Task: estimate the r²SCAN result for AgZn2BO4 (I-42m) (gap: HSE06, wavelength: 589, thickness: 500).
Answer: calculated E_P at the smallest direct gap 0.85 eV

Q: What does r²SCAN give for Ba2Sr(AsO4)2 (10-11) (R-3m)?
A: The surface energy per unit area is 0.63 J/m².

Q: What does r²SCAN give for Zr6Nb6C11 (22-1) (C2/m)?
A: The surface energy per unit area is 2.16 J/m².

Q: What does r²SCAN give for Y2Ag5 (Ibam)?
A: The formation energy is -0.23 eV/atom.

Task: estimate the HSE06+D3 result for Na2SrSnSe4 (I-42m).
Answer: volume 27.0 Å3/atom

Task: estimate the r²SCAN result for Zr2TaB6 (10-13) (P6/mmm).
Answer: E_ad (intact H2, r2SCAN) -0.38 eV

Task: estimate the r2SCAN+rVV10 result for Sr2Cd2Bi3 (C2/m).
Answer: K_0 36 GPa

Q: What does r²SCAN give for Ti7WCo16Ge8 (Fm-3m)?
A: The formation energy is -0.43 eV/atom.

Q: What does r²SCAN give for Ba8SnW16O51(TeO3)7 (Cm)?
A: The density is 6.65 g/cm3, the decomposition energy (negative if stable) is 13 meV atom⁻¹ and the cohesive energy is 5.83 eV/atom.

Task: estimate the HSEsol result for BaAs2S4 (Cc).
Answer: volume 26.4 Å3/atom

Task: estimate the HSE06 with spin-orbit coupling where it matters, averaged at 300 K, over all directions result for In3Al8BiP12 (P1) (carriers: holes).
Answer: HSE06 mean hole effective mass m_h* 0.57 m0

Q: What does r2SCAN+U+rVV10 give for Cs2MnCl5 (P4/mmm)?
A: The K_0 is 15 GPa.

Q: What does r2SCAN+rVV10 give for Sr5Bi3O (I4/mcm)?
A: The density is 6.03 g/cm3, the decomposition energy (negative if stable) is 16 meV atom⁻¹ and the cohesive energy is 3.81 eV/atom.

Task: estimate the r2SCAN+rVV10 result for ordered InSb0.5P0.5 (I-42d).
Answer: total magnetic moment per atom 0.00 Bohr magnetons per atom

Task: estimate the rev-vdW-DF2 result for GeSiSe3 (P2_1/c).
Answer: formation energy -0.31 eV/atom

Task: estimate the r2SCAN+U result for RaV4O10 (P-1) (remark: the magnetic order is undecided).
Answer: max. atomic moment 0.67 μB, magnetic polarization J 0.11 T and ferromagnetic stabilization energy relative to the lowest competing magnetic order 0.0 meV per magnetic atom

Task: estimate the r2SCAN+rVV10 result for a (0001) slab of moncheite (PtTe2).
Answer: work function φ 4.50 eV
In experiments on PtTe2 (1T, P-3m1), the work function is 4.65 eV (single crystal, (001) face, ultraviolet photoelectron spectroscopy).

Q: What does r2SCAN+rVV10 give for rock-salt ScAs?
A: The density is 4.90 g/cm3, the decomposition energy (negative if stable) is -405 meV atom⁻¹, the cohesive energy is 5.25 eV/atom and the DOS(E_F) is 0.11 per eV per atom.
Experimentally, it has a cohesive energy of 227 kcal/mol, or 4.92 eV per atom (six-coordinate structure).

Task: estimate the revTPSS result for FeIr5 (C2/m).
Answer: volume 13.6 Å3/atom

Q: What does rev-vdW-DF2 give for SbTe (P-3m1)?
A: The total magnetic moment per atom is 0.00 Bohr magnetons per atom.

Q: What does r²SCAN give for Sc2MgHf (R-3m)?
A: The volume is 23.7 Å3/atom.

Task: estimate the r²SCAN result for La2N (0001) (R-3m).
Answer: surface energy per unit area 0.55 J/m²

Task: estimate the r²SCAN result for SmGaTe2 (R-3m) (remark: 4f moments left out).
Answer: total magnetic moment per atom 0.00 Bohr magnetons per atom

Q: What does r2SCAN+rVV10 give for RbCdCl3 (110) (Pnma)?
A: The surface energy per unit area is 0.33 J/m².

Task: estimate the r²SCAN result for Ti3GeO8 (P2/m).
Answer: K_0 237 GPa

Task: estimate the r²SCAN result for the (40-41) surface of W6Mo (R-3).
Answer: surface energy per unit area 3.82 J/m²

Q: What does r2SCAN+rVV10 give for Ca3Ni2Al9 (Immm)?
A: The formation energy is -0.34 eV/atom.

Task: estimate the r2SCAN+rVV10 result for Ba2PdSi (R3m).
Answer: volume 37.2 Å3/atom

Q: What does r2SCAN+rVV10 give for Mg3MoO6 (R-3)?
A: The average electron effective mass is 3.33 m0.

Task: estimate the HSE06 with spin-orbit coupling where it matters, averaged at 300 K result for zinc-blende CdS (F-43m).
Answer: HSE06 mean hole effective mass m_h* 0.97 m0
As measured, CdS (wurtzite, P63mc) has a hole mass of 0.8 m_e.

Q: What does r²SCAN give for Nb (321) (Pm-3n)?
A: The work function φ is 3.70 eV.
Experiment gives Nb (Im-3m) a work function of 4.38 eV (contact potential difference).

Task: estimate the r²SCAN result for Pa2AuAl3 (P6_3/mmc).
Answer: total magnetic moment per atom 0.00 Bohr magnetons per atom